First-principles data

Task: estimate the r²SCAN+U result for Al₃BCa₄CrO₁₄Si in P1 (remark: the magnetic order is undecided).
Answer: net moment 0.08 μB/atom

Q: What does r²SCAN's bands fitted to HSE06's (with spin-orbit coupling) give for ordered Cd₀.₂₅Zn₀.₇₅Sb₂ in C2 (temperature: 900, bands: hse06, carriers: electrons, doping: 19)?
A: The band gap of the bands used, in HSE06 with spin-orbit coupling is 1.11 eV.

Task: estimate the r²SCAN+U result for MgO₄W in F-43m.
Answer: shear modulus 12 GPa and Young's modulus 34 GPa

Q: What does r²SCAN+rVV10, harmonic give for AgInSe₂ in R3m (element: Ag)?
A: The lowest optical phonon at Γ (negative if imaginary) by r2SCAN is 30 cm⁻¹, the highest phonon at Γ without the LO shift by r2SCAN is 218 cm⁻¹, the lowest phonon among the waves that double the cell (negative if imaginary) by r2SCAN is 11 cm⁻¹, the most imaginary phonon (negative, or 0 if there is none) by r2SCAN is 0 cm⁻¹, the top of the phonon spectrum by r2SCAN is 231 cm⁻¹ and the mean phonon frequency by r2SCAN is 111 cm⁻¹.
When AgInSe2 (I-42d) is measured, the highest zone-centre phonon is 219 cm⁻¹ (single crystal, polarised far-infrared reflectivity at room temperature).

Task: estimate the r²SCAN with spin-orbit coupling result for K4Sr3Bi(CO3)4SF3 in Pmm2.
Answer: spin splitting at the conduction edge in r2SCAN 2020 meV and valley splitting of the valence edge in r2SCAN 0.000 meV

Q: What does r2SCAN give for the (10-12) surface of C₂ScW in P6₃/mmc?
A: The work function is 4.46 eV.

Q: What does r²SCAN+rVV10 give for TaC in P63/mmc?
A: The mean ε2 of the transitions between bands from 800 to 2500 nm is 35.7, the mean absorption of a small sphere in water from 700 to 1350 nm is 4.5 μm² per μm³ and the mean absorption of a small sphere in water from 400 to 700 nm is 13.5 μm² per μm³.

Task: estimate the HSE06 result for BF₄NO in Pnma.
Answer: computed band gap 4.96 eV

Q: What does HSE06 give for O₉Sc₂Si₃ in P-1?
A: The computed band gap is 6.48 eV.

Q: What does r2SCAN give for Ge₃Si₄Sr in R-3m?
A: The energy of formation is -0.17 eV/atom.

Task: estimate the HSE06 result for Hf₆O₂₀SiSn₃ in P2/c.
Answer: computed least direct gap 5.64 eV, density 8.49 g/cm³ and energy above competing phases 78 meV/atom

Q: What does r²SCAN, from the optical spectrum give for Li₄NbO₄ in I4/m?
A: The plasma energy of the free electrons is 3.18 eV.